DFT results

PBEsol gives TiFr2H6 in No. 164 an elastic modulus C13 of 8.07 GPa, an elastic modulus C33 of 14.78 GPa, an elastic modulus C44 of 10.09 GPa, a ν_H of 0.237, a polycrystalline P-wave velocity of 2.265 km/s and a transverse acoustic velocity v_T in polycrystalline form of 1.330 km/s.
WC predicts that CaPb2S3 in P-3m1 has an elastic modulus C13 of 46.83 GPa, an elastic modulus C33 of 94.22 GPa, an elastic modulus C44 of 50.68 GPa, a ν_H of 0.263, a polycrystalline P-wave velocity of 4.208 km/s and a transverse acoustic velocity v_T in polycrystalline form of 2.387 km/s.
LDA gives Fe2CuAlC in P4/mmm an elastic modulus C13 of 110.6 GPa, an elastic modulus C33 of 417.3 GPa, an elastic modulus C44 of 53.43 GPa, a maximum site-projected spin moment of 0.399 μB, an E_MAE (easy axis > 0) of 0.020 meV/atom and a magnetocrystalline anisotropy energy per unit volume (positive values favor an easy axis) of 0.320 MJ/m³.
r2SCAN predicts that U2AsN2 in No. 164 has an elastic modulus C13 of 76.95 GPa, an elastic modulus C33 of 250.1 GPa, an elastic modulus C44 of 90.35 GPa, a maximum site-projected spin moment of 1.306 μB, a ν_H of 0.249 and a polycrystalline P-wave velocity of 4.661 km/s. In the lab, it shows an ordered moment of 1.6 μB (for U, 4 K, neutron diffraction).
r2SCAN gives Cu2NiBa in No. 166 an elastic modulus C13 of 21.76 GPa, an elastic modulus C33 of 103.3 GPa, an elastic modulus C44 of 7.83 GPa and a ν_H of 0.342.
PBEsol gives Sc2CoO in No. 166 an elastic modulus C13 of 90.60 GPa, an elastic modulus C33 of 261.6 GPa, an elastic modulus C44 of 55.24 GPa, a ν_H of 0.311, a polycrystalline P-wave velocity of 6.522 km/s and a transverse acoustic velocity v_T in polycrystalline form of 3.417 km/s.
PBEsol predicts that ZnCuPt2 in No. 139 has an elastic modulus C13 of 192.3 GPa, an elastic modulus C33 of 230.3 GPa, an elastic modulus C44 of 100.8 GPa, a ν_H of 0.354, a polycrystalline P-wave velocity of 4.398 km/s and a transverse acoustic velocity v_T in polycrystalline form of 2.091 km/s.
LDA gives RuSc2Mg in No. 123 an elastic modulus C13 of 59.60 GPa, an elastic modulus C33 of 70.80 GPa, an elastic modulus C44 of 52.63 GPa, a ν_H of 0.284, a polycrystalline P-wave velocity of 5.280 km/s and a transverse acoustic velocity v_T in polycrystalline form of 2.902 km/s.
LDA predicts that Pd6CrY in No. 123 (remark: not the ground state) has an elastic modulus C13 of 150.7 GPa, an elastic modulus C33 of 246.7 GPa, an elastic modulus C44 of 93.94 GPa, a maximum site-projected spin moment of 2.459 μB, an E_MAE (easy axis > 0) of -0.017 meV/atom and a magnetocrystalline anisotropy energy per unit volume (positive values favor an easy axis) of -0.179 MJ/m³.
r2SCAN predicts that Mn7CuO8 in P4/mmm (on the lattice of Mg7CuO8) has an elastic modulus C13 of 194.3 GPa, an elastic modulus C33 of 294.8 GPa, an elastic modulus C44 of 59.43 GPa, a maximum site-projected spin moment of 4.194 μB, a ν_H of 0.391 and a polycrystalline P-wave velocity of 6.848 km/s.
r2SCAN gives Fe4ZnGaN2 in P-6m2 an elastic modulus C13 of 86.12 GPa, an elastic modulus C33 of 218.5 GPa, an elastic modulus C44 of 71.44 GPa, a maximum site-projected spin moment of 2.708 μB, a ν_H of 0.262 and a polycrystalline P-wave velocity of 5.683 km/s.
r2SCAN predicts that LaRuMnSi2 in I-4m2 has an elastic modulus C13 of 81.98 GPa, an elastic modulus C33 of 159.8 GPa, an elastic modulus C44 of 97.29 GPa, a maximum site-projected spin moment of 3.218 μB, an orbital moment of the most magnetic element of 0.022 μB and a ν_H of 0.233.